Simulation summary

formula & symmetry & case & functional & remark & result & experimental value \\
\hline
ilmenite-type SnCaO$_3$ & - & Ru$_{\mathrm{Sn}}$, substituted fraction x = 1/8 & HSE06 & doubtful & calculated widest DOS gap near the Fermi level E$_F$ 2.332 eV & undoped SnCaO3 (R-3): band gap 4.4 eV (powder, optical absorption) \\
HfGe$_2$SiO$_8$ & C2/m & - & DD-RSH-CAM & - & calculated widest DOS gap near the Fermi level E$_F$ 6.045 eV; calculated E$_{gap}$ (HOMO-LUMO) 6.045 eV & - \\